Calculated properties

rev-vdW-DF2 predicts that Si5C4Ge (I-4) (+1% biaxial strain in the (001) plane) has an E_strain of 2.510 meV/atom and an average in-plane stress (σxx + σyy)/2 (tensile > 0) of 3.248 GPa.

PBE predicts that ordered Al0.5In0.5 (P-6m2) (remark: without LO-TO splitting) has a highest phonon wavenumber at q = 0 (without LO–TO splitting) of 191 cm^-1.

PBEsol predicts that MnFe2Pd3Ni6 (Pm) (ε_[001] = +1.5%, uniaxial) has an electronic density of states near the Fermi level (within about 0.4 eV) of 0.783 states/eV per atom, a spin polarisation near the Fermi level of -41.20 %, a max. atomic spin moment ms of 3.448 μB, an E_strain of 1.692 meV/atom and a σ (uniaxial, tension positive) of 3.024 GPa.

PBEsol gives Co3Fe (C2/m) a magnetic moment of 1.80 μB/atom.

LDA gives CdTa2O6 (P42/mnm) a theoretical Eg^dir of 2.675 eV.

PBEsol predicts that Ba5P4 (Pnma) (ε_[001] = +1.6%, uniaxial) has a length of lattice vector a of 8.253 angstrom, a lattice constant b of 16.36 angstrom, a c-axis lattice parameter of 8.512 angstrom, a ρ_calc of 4.683 g/cc, an average distance from each atom to its closest neighbor of 2.982 angstrom and a smallest first-neighbour distance of barium of 3.160 angstrom. As measured, Ba5P4 (Pnma) has a = 8.33, b = 16.503, c = 8.405 Å (diffraction, on the paper's own axes).

PBEsol gives alpha-BeSO4 (remark: without LO-TO splitting) a highest phonon wavenumber at q = 0 (without LO–TO splitting) of 1114 cm^-1.

PBE+D3(BJ) gives HfTa2S5Se (P3m1) an electronic density of states near the Fermi level (within about 0.2 eV) of 0.435 states/eV per atom.

PBE predicts that KTaO3 (R3m) has a volume of 13.1 Å³/atom. Experimentally, KTaO3 (Pm-3m) has a volume of 12.69 Å³/atom (298 K, diffraction).

r2SCAN+D3(BJ) gives Sn5MgO6 (P4mm) (+0.75% biaxial strain in the (001) plane) an electron effective mass of 0.37 mₑ.

r2SCAN predicts that Pb4Zr2Sb2O13 (Imm2) (at 9 GPa) has a length of lattice vector a of 7.422 angstrom, a lattice constant b of 7.418 angstrom, a c-axis lattice parameter of 10.50 angstrom, a ρ_calc of 8.403 g/cc, an average distance from each atom to its closest neighbor of 2.053 angstrom and a smallest first-neighbour distance of zirconium of 2.037 angstrom.

PBE predicts that PbSiO3 (R32) (remark: without LO-TO splitting) has a highest phonon wavenumber at q = 0 (without LO–TO splitting) of 763 cm^-1.

LDA predicts that Cr3Ge (Pm-3m) has an electronic density of states near the Fermi level (within about 0.2 eV) of 1.447 states/eV per atom.

revPBE predicts that TaPtS2Se2 (P-3m1) (on the lattice of VPtS2Se2) has an electronic density of states near the Fermi level (within about 0.2 eV) of 0.347 states/eV per atom.

PBE gives GaTaCGe (P3m1) (+1% equibiaxial strain in (0001)) a volume of 17.7 Å³/atom.

vdW-DF-cx predicts that CsNiCl3 (P63/mmc) (ε_[0001] = +2.4%, uniaxial) has a volume of 26.0 Å³/atom. Measurements on unstrained CsNiCl3 (P63/mmc) find a volume of 25.93 Å³/atom (100 K, diffraction).